- AgAlS2 (space group Pmn21): HSE volume 22 Å³/atom; vs observed: AgAlS2 (P3m1): volume 18.14 Å³/atom (diffraction)
- β-ZrNI: r2SCAN+D3 volume 21 Å³/atom
- Fe2SnS4 (space group I4): r²SCAN volume 23 Å³/atom
- Ag3 O3 Tl1 (space group Pbcm): r²SCAN volume 16 Å³/atom
- Cs2 Pt3 Se4 (space group Fmmm): r2SCAN+rVV10 volume 28 Å³/atom
- Ce3 Hg1 N1 (space group Pm-3m): GGA-PBE volume 24 Å³/atom
- Mg1 O6 V2 (space group I4/mmm): GGA-PBEsol volume 28 Å³/atom; vs observed: Mg1 O6 V2 (C2/m): volume 11.28 Å³/atom (diffraction)
- Ti3 Tl1 (space group Pm-3m): r²SCAN volume 19 Å³/atom
- CaLaCu (space group P21/m): r²SCAN volume 32 Å³/atom
- Cl2 F1 Gd2 N1 (space group P-4m2): GGA-PBE volume 18 Å³/atom
- Mn1 O2 (space group P-3m1): r2SCAN+U volume 9 Å³/atom; vs observed: Mn1 O2 (P42/mnm): volume 9.25 Å³/atom (diffraction)
- Au3 Si1 Sr1 (space group I4mm), without spin polarization: GGA-PBE volume 22 Å³/atom
- Ca3BeTiN4 (space group C2): r²SCAN volume 13 Å³/atom
- Bi2 S3 (space group Pnma): r2SCAN+rVV10 volume 24 Å³/atom; vs observed: volume 25.35 Å³/atom (diffraction)
- Be1 Cs1 O4 V1 (space group P6_3): r2SCAN+rVV10 volume 16 Å³/atom
- Ta3 Te1 (space group Pm-3n): GGA-PBE volume 19 Å³/atom
- Ag2WO4 (space group Pbam): r2SCAN+rVV10 volume 13 Å³/atom
- B1 Br4 K1 (space group Pmn2_1): GGA-PBE volume 35 Å³/atom
- H2 In1 O4 Rh1 (space group R3m): r²SCAN volume 10 Å³/atom
- Cr1 Mn1 S3 V1 (space group Cc): r²SCAN volume 16 Å³/atom
- KCuTe (space group P63/mmc): GGA-PBE volume 30 Å³/atom; vs observed: volume 28.57 Å³/atom (diffraction)
- RbFeO(SO4) (space group Pna21): r²SCAN volume 14 Å³/atom
- VOBr (space group R-3m): r2SCAN+U volume 17 Å³/atom; vs observed: VOBr (Pmmn): volume 17.92 Å³/atom (diffraction)
- Cl6 Cs3 Sc1 (space group I4/m): r2SCAN+rVV10 volume 35 Å³/atom; vs observed: Cl6 Cs3 Sc1 (Fm-3m): volume 34.44 Å³/atom (293 K, diffraction)